Task: estimate the DFT (PBE) result for InN (F-43m).
Answer: cell volume per atom 16.1 Å^3/atom
As measured, InN (P63mc) has a volume of 15.39 Å³/atom (diffraction).

Q: What does DFT (PBE) give for ZrS2 (Fm-3m)?
A: The cell volume per atom is 20.5 Å^3/atom.

Task: estimate the DFT (PBE) result for orthorhombic ordered Cs0.5Rb0.5Fe2As2 (Cmmm, orthorhombic).
Answer: cell volume per atom 21.5 Å^3/atom

Q: What does Stillinger-Weber (force field) give for Zn8S7Se (Pm)?
A: The cell volume per atom is 20.3 Å^3/atom.

Task: estimate the DFT (PBEsol) result for tetragonal YCu2PS2 (I4/mmm, tetragonal).
Answer: cell volume per atom 19.9 Å^3/atom

Task: estimate the GFN1-xTB (tight binding) result for wurtzite SiC (+0.75% isotropic strain within the (10-10) plane).
Answer: cell volume per atom 11.4 Å^3/atom
Measurements on unstrained SiC (P63mc) find a volume of 10.34 Å³/atom (diffraction).

Task: estimate the MACE-MPA-0 (machine-learned potential) result for cubic Re2CoGa (Fm-3m, cubic).
Answer: cell volume per atom 13.6 Å^3/atom

Task: estimate the r2SCAN meta-GGA result for orthorhombic ScTaPd2Ga2 (Pmc2_1, orthorhombic).
Answer: cell volume per atom 16.4 Å^3/atom

Task: estimate the DFT (PBE) result for Sr2HgB2O6 (R-3m).
Answer: cell volume per atom 13.6 Å^3/atom

Q: What does PET-OMat-S (machine-learned potential) give for trigonal ordered Si1.5Ge0.5C (P3m1, trigonal)?
A: The cell volume per atom is 13.2 Å^3/atom.

Q: What does DFT (PBE) give for Sn2GeTe3 (P-3m1) (+1.2% uniaxial strain along [1-100])?
A: The cell volume per atom is 31.7 Å^3/atom.

Task: estimate the MACE-MPA-0 (machine-learned potential) result for tetragonal LiBiZr2O6 (P4/mmm, tetragonal).
Answer: cell volume per atom 14.4 Å^3/atom